DFT results

Calculations on trigonal CaSr2O3 [P-3m1] ((0001)-plane biaxial strain: -1%) with PET-OMat-S (machine-learned potential) yield a mean atomic volume of 16.2 Å³ per atom. With LDA, we obtain for cubic CuRhAgSi [F-43m] a mean atomic volume of 13.0 Å³ per atom. With r2SCAN+SOC, we obtain for ZrNi5 [Cmmm] a mean atomic volume of 12.0 Å³ per atom. With rSCAN, we obtain for NbCu2Al [P4mm] a mean atomic volume of 13.9 Å³ per atom. Calculations on monoclinic GaAl3La4 [Cm] with GGA-PBEsol yield a mean atomic volume of 27.7 Å³ per atom. Calculations on hexagonal LiO [P63/mmc] (-1% biaxial strain in the (11-20) plane) with GGA-PBEsol yield a mean atomic volume of 7.9 Å³ per atom. As measured, unstrained LiO (P63/mmc) has a volume of 8.37 Å³/atom (diffraction). With SOGGA, we obtain for hexagonal plutonium trichloride (PuCl3) [P6_3/m] a mean atomic volume of 23.3 Å³ per atom. In experiments on it, the volume is 24.99 Å³/atom (diffraction). Calculations on tetragonal NiPtAgW [I-4m2] with PET-OMat-S (machine-learned potential) yield a mean atomic volume of 14.7 Å³ per atom. With SevenNet-l3i5 (machine-learned potential), we obtain for orthorhombic BiSbO3 [Pna2_1] a mean atomic volume of 19.2 Å³ per atom. With HSE, we obtain for orthorhombic Cu4CdMgO6 [Pmm2] a mean atomic volume of 10.9 Å³ per atom. Calculations on orthorhombic MoNbZr2N4 [Pmm2] with GGA-PBEsol yield a mean atomic volume of 10.9 Å³ per atom. With PET-OMAD-S (machine-learned potential), we obtain for tetragonal In2MgGeN4 [I-42m] a mean atomic volume of 13.6 Å³ per atom. With MACE-MPA-0 (machine-learned potential), we obtain for rhombohedral gallium(III) oxide (Ga2O3) [R3m] a mean atomic volume of 10.6 Å³ per atom. Experimentally, Ga2O3 (C2/m) has a volume of 10.44 Å³/atom (273 K, diffraction). With LDA, we obtain for orthorhombic SnTi5 [Cmmm] a mean atomic volume of 16.7 Å³ per atom. With GGA-PBEsol, we obtain for Mg2ZrCu4Ge [P4/mmm] a mean atomic volume of 15.1 Å³ per atom. With r²SCAN, we obtain for trigonal Zn3HgCd2S6 [P3m1] ((10-10)-plane biaxial strain: -1%) a mean atomic volume of 22.2 Å³ per atom. Calculations on tetragonal ZnAg2GeSe4 [I-42m] with HSE yield a mean atomic volume of 25.2 Å³ per atom. With BEEF-vdW, we obtain for NiAs-type platinum monobismuthide [P6_3/mmc] a mean atomic volume of 24.6 Å³ per atom. When it is measured, the volume is 22.13 Å³/atom (diffraction). Calculations on Nowotny–Juza lithium zinc phosphide with r²SCAN yield a mean atomic volume of 15.5 Å³ per atom. Experiment gives it a volume of 16.08 Å³/atom (diffraction). With WC, we obtain for cubic InAuTi [F-43m] a mean atomic volume of 20.4 Å³ per atom. With r2SCAN+rVV10, we obtain for TaNb3P2N2 [Cm] a mean atomic volume of 13.4 Å³ per atom. With GGA-PBEsol, we obtain for orthorhombic NiTaB [Cmcm] a mean atomic volume of 10.9 Å³ per atom. With GGA-PBEsol, we obtain for rhombohedral PbAg2SrCl6 [R-3] (pressurized to 1.5 GPa) a mean atomic volume of 26.6 Å³ per atom. Calculations on LuGa3Al2 [P-3m1] with MACE-MPA-0 (machine-learned potential) yield a mean atomic volume of 18.3 Å³ per atom. Calculations on monoclinic RhClI2 [C2/m] with r2SCAN+D3(BJ)-ATM yield a mean atomic volume of 30.1 Å³ per atom. With MS2, we obtain for B3As2Sb [I-4m2] a mean atomic volume of 14.9 Å³ per atom. With LDA, we obtain for cubic hafnium disulphide (HfS2) [Pa-3] a mean atomic volume of 19.6 Å³ per atom. Calculations on YSc2InN4 [Cmmm] (+1% biaxial strain in the (001) plane) with GGA-PBEsol yield a mean atomic volume of 12.5 Å³ per atom. With r²SCAN, we obtain for cubic AlB3N4 [P-43m] (pressurized to 8 GPa) a mean atomic volume of 6.8 Å³ per atom. With HSE06+D3(BJ), we obtain for trigonal PtHf3Se8 [P-3m1] ((0001)-plane biaxial strain: +1.6%) a mean atomic volume of 23.3 Å³ per atom. Calculations on monoclinic Sn4PbO9 [C2] with r2SCAN+rVV10 yield a mean atomic volume of 15.4 Å³ per atom. Calculations on monoclinic Be2Si2As3P [C2] with r²SCAN yield a mean atomic volume of 18.3 Å³ per atom.